Computed values

Crystal & Space group & System & Theory & Result & measured \\
\hline
GePd9Ti2 & P4/mmm & - & HISS & D(E) averaged from about 0.4 eV below to about 0.4 eV above EF 0.179 states/eV per atom & - \\
Ni2Pt & C2/m & - & hybrid DFT (HSE06) & D(E) averaged from about 0.4 eV below to about 0.4 eV above EF 0.380 states/eV per atom; near-EF spin polarization -44.55 %; highest spin magnetic moment among all atomic sites 1.214 μB & - \\
CoNi2Si3V3 & P3m1 & - & DFT (LDA) & D(E) averaged from about 0.4 eV below to about 0.4 eV above EF 0.868 states/eV per atom & - \\
La2Pt5Zn5 & Pmmm & Fe_Pt (next to 6 Zn), 1 in 10 & hybrid DFT (HSE06) & D(E) averaged from about 0.4 eV below to about 0.4 eV above EF 0.381 states/eV per atom; near-EF spin polarization -1.65 %; net magnetic moment of the simulation cell (spin only) 3.607 μB; highest spin magnetic moment among all atomic sites 3.562 μB & - \\
Hf2PtSi2 & P4/mbm & - & MS-B86bl & D(E) averaged from about 0.4 eV below to about 0.4 eV above EF 0.368 states/eV per atom & - \\
HfZr2AuN & P4/mmm & - & hybrid DFT (HSE06) & D(E) averaged from about 0.4 eV below to about 0.4 eV above EF 0.438 states/eV per atom; modulus of rigidity (Hill average) 96.93 GPa; Young's modulus E in the Hill approximation 245.9 GPa; mixing energy relative to Hf3AuN and Zr3AuN in the Pm-3m structure -2.383 meV per atom; polycrystalline Poisson's ratio ν (Hill average) 0.269; speed of sound (longitudinal, polycrystalline) 5.275 km s⁻¹ & - \\
cubic LaMn7O12 & - & - & vdW-DF-C09 & D(E) averaged from about 0.4 eV below to about 0.4 eV above EF 0.421 states/eV per atom; near-EF spin polarization -18.81 %; highest spin magnetic moment among all atomic sites 3.786 μB & LaMn7O12 (monoclinic quadruple perovskite I2/m, C2/m): ordered moment = 3.86 μB (for Mn, 1.5 K, neutron powder diffraction) \\
FeSn3Sr & Fmm2 & - & DFT (LDA) & D(E) averaged from about 0.4 eV below to about 0.4 eV above EF 0.727 states/eV per atom; near-EF spin polarization -28.33 %; highest spin magnetic moment among all atomic sites 1.053 μB & - \\